DFT results

r2SCAN meta-GGA run on La-Ir-In compound LaIr₃In₂ [P6/mmm] finished: volume = 20 Å³ per atom
r2SCAN+rVV10 run on PbAcClF4 [R3m] finished: volume = 18 Å³ per atom
r2SCAN meta-GGA run on La-Th compound La₂Th [P3̄m1] finished: volume = 35 Å³ per atom
r2SCAN meta-GGA run on cadmium aluminum selenide (CdAl₂Se₄) [Fd3̄m] finished: volume = 23 Å³ per atom [measured: CdAl2Se4 (I-4): volume 25.20 Å³/atom (diffraction)]